Calculated properties

We ran DFT-PBEsol on LuNb2Al4 (No. 139) and found that its volume is 17.9 Å³ per atom.

We ran DFT-PBEsol on Au4Si (I4/m) and found that its volume is 16.7 Å³ per atom.

When Mn3N (P6322) (-1.6% biaxial strain in the (10-10) plane) is calculated with DFT-PBEsol, the volume is 9.3 Å³ per atom.

When ordered Ba0.5Ca0.5Se0.5Te0.5 (No. 8) is calculated with PET-OMAD-S+D3(BJ) (machine-learned potential), the volume is 31.7 Å³ per atom.

When ordered Ga0.25Al0.75P0.5Sb0.5 (No. 38) (-1% uniaxial strain parallel to [001]) is calculated with PET-MAD-S 1.6 (machine-learned potential), the volume is 24.5 Å³ per atom.

When ordered CsHgBrI1.5Cl0.5 (No. 6) (-1.6% uniaxial strain parallel to [001]) is calculated with DFT-r2SCAN, the volume is 45.0 Å³ per atom.

We ran PET-OMat-S (machine-learned potential) on Fe14CoCd (No. 65) and found that its volume is 12.1 Å³ per atom.

We ran DFT-r2SCAN on YHfGe (No. 139) and found that its volume is 22.7 Å³ per atom.

When ordered MgHfPt2Sb0.5As1.5 (No. 5) (-2.4% (001) biaxial strain) is calculated with SevenNet-l3i5 (machine-learned potential), the volume is 19.8 Å³ per atom.

We ran AM05 on zinc hexafluorotitanate (No. 225) (at p = 8 GPa) and found that its volume is 13.7 Å³ per atom.

We ran rev-vdW-DF2 on Ti2Ta2Nb2C3 (C2/m) (+1.5% biaxial strain in the (001) plane) and found that its volume is 13.9 Å³ per atom.

We ran DFT (LDA) on 1T-tantalum disulfide (No. 164) and found that its volume is 17.6 Å³ per atom. In the lab, TaS2 (Fmm2) shows a volume of 35.06 Å³/atom (diffraction).